monoclinic Sn3Ge4Si2C (No. 8) by GFN1-xTB (tight binding) -> bulk elastic modulus 74 GPa
hcp Al (P63/mmc) by GGA-PBE (remark: doubtful) -> N(E) within ~0.4 eV of E_F 0.448 states/eV per atom
monoclinic ordered W0.5Mo0.5Se2 (No. 12), 2D sheet, 2 layers by HSE06@PBE -> E_vac − E_CBM 3.5 eV
trigonal Pt2HfS6 (No. 162), 2D sheet, 2 layers by HSE06@PBE -> computed lowest direct bandgap 2.306 eV
Ba2ZrSnO6 (P4/mmm), neutral Zr interstitial, 30-atom cell by RPBE -> computed maximum gap around the Fermi energy 2.204 eV, computed electronic gap between occupied and empty levels 0.716 eV [observed: undoped BaZr0.5Sn0.5O3 (alloy, Pm-3m): band gap = 4.2 eV (UV-vis diffuse reflectance at room temperature)]
monoclinic ordered Sb2S0.5Se1.5Te (No. 8) by rev-vdW-DF2 -> computed bandgap energy 0.4 eV
LiPt6Zn (P4/mmm), neutral Pt vacancy (next to 2 Li, 8 Pt and 2 Zn), 32-atom cell, from the pure elements by MACE-MPA-0 (machine-learned potential) -> E_f 1.5 eV
trigonal Ni2Co (0001) (No. 164), 6.0 Å film by GGA-PBEsol -> computed bandgap energy 0.0 eV
Hf2ZrSe6 (P-3m1), P substituting for Se (site 1 of 3), 1 in 24 by MACE-MPA-0+D3(BJ) (machine-learned potential) -> energy of substitution 1.7 eV
trigonal NbTaC (No. 156) by GGA-PBEsol -> N(E) within ~0.2 eV of E_F 0.297 states/eV per atom
monoclinic ordered Ta0.25Nb0.75N (No. 8), neutral Nb vacancy (VNb) (site 2 of 3), 24-atom cell by GGA-PBEsol -> N(E) within ~0.4 eV of E_F 0.230 states/eV per atom
C15 Mo2Zr by GGA-PBEsol -> N(E) within ~0.4 eV of E_F 0.622 states/eV per atom
orthorhombic ZnCd2Te3 (No. 44) by GGA-PBEsol -> unit-cell parameter a 4.478 Å, lattice constant b 13.46 Å, lattice constant c 6.367 Å
orthorhombic IrTiO4 (No. 65) by GGA-PBEsol -> unit-cell parameter a 6.406 Å, lattice constant b 6.441 Å, lattice constant c 3.060 Å, ρ 7.998 g/cm^3, mean nearest-neighbour distance 1.967 Å, min. internuclear distance 1.963 Å
hexagonal-diamond germanium (0001) (No. 194), 16.7 Å film, hydrogen-capped by GGA-PBE -> γ (relative to bulk and molecular H2) 0.297 J m-2
trigonal Ge3Si2C (11-20) (No. 156), 3.7 Å film by PBE+D3(BJ) -> VBM depth below vacuum 4.7 eV
orthorhombic PtCoGeSi (100) (No. 31), 7.0 Å film by optB86b-vdW (remark: doubtful: it includes the strain energy of another functional's geometry) -> γ_surf 2.0 J m-2
tetragonal tungsten trioxide (No. 130), N at the O position (NO) (next to 1 W), 4.17% N by GGA-PBEsol (remark: doubtful: the cell isn't fully relaxed) -> total magnetic moment per cell 1 Bohr magnetons, maximum local spin moment 0.325 Bohr magnetons
BaSrNb2O6 (Fm-3m) by SevenNet-l3i5 (machine-learned potential) -> polycrystalline shear modulus in the Voigt-Reuss-Hill approximation 74.18 GPa, aggregate Young's modulus Y (VRH) 194.1 GPa, maximum zone-centre phonon frequency ω_max of the modelled cell 648.3 cm-1, mixing energy relative to SrNbO3 and BaNbO3 in the Pm-3m structure 3.176 meV atom⁻¹, Poisson's ratio from the Hill-averaged bulk and shear moduli 0.309, polycrystalline longitudinal elastic wave velocity v_l 6.685 km s⁻¹
SnSi4C5 (I-4m2), neutral Si-on-C antisite (site 3 of 3), 50-atom cell, from the pure elements by PET-OMat-S (machine-learned potential) -> E_f 2.8 eV
thortveitite (Sc2Si2O7) (C2/m), (110) surface, 5.1 Å film by GGA-PBE (remark: doubtful: it includes the strain energy of another functional's geometry) -> γ_surf 0.9 J m-2
AlN (Fm-3m) by GGA-PBEsol -> static dielectric constant ε_0 18 [observed: AlN (hexagonal, P63mc): static permittivity = 8.5]
TiSSe, neutral Se vacancy (VSe) in a sheet, 36-atom cell by GGA-PBEsol -> total magnetic moment per cell 1.116 Bohr magnetons, maximum local spin moment 0.119 Bohr magnetons
hexagonal ordered W0.5Mo0.5S2 (No. 187), Nb at the W position (NbW), 1 in 4 by PBE+D3(BJ) -> energy of substitution -0.7 eV
tetragonal WGeSi (100) (No. 107), 6.6 Å film by DFT-LDA (remark: doubtful: it includes the strain energy of another functional's geometry) -> γ_surf 2.7 J m-2
monoclinic ordered W0.8Mo0.2 (110) (No. 12), 12.7 Å film by optB88-vdW -> work function 4.6 eV
monoclinic NbTaCN (No. 8) by DFT-LDA -> N(E) within ~0.4 eV of E_F 0.514 states/eV per atom
trigonal CaH2O2 (No. 164), 2D sheet, 2 layers by GLLB-SC -> electron effective mass 0.63 m₀
monoclinic LiNiO2 (lithium nickel oxide) (No. 12) by GGA-PBE -> average v_F 1.396 10⁵ m/s, maximum local spin moment 0.721 Bohr magnetons
PbNbO3 (Pm-3m) by r2SCAN meta-GGA -> unit-cell parameter a 4.058 Å, ρ 8.649 g/cm^3, mean nearest-neighbour distance 2.197 Å, mean Nb–neighbor distance (6 nearest neighbors) 2.029 Å
orthorhombic NbTi2CN2 (No. 38), neutral Nb vacancy (VNb) (next to 2 C and 4 N), 24-atom cell by GGA-PBE -> N(E) within ~0.4 eV of E_F 0.354 states/eV per atom
trigonal YLa5O9 (No. 156), Zr at the La position (ZrLa) (site 1 of 5), 6.67% Zr by GGA-PBE (remark: doubtful) -> total magnetic moment per cell 0.401 Bohr magnetons, maximum local spin moment 0.034 Bohr magnetons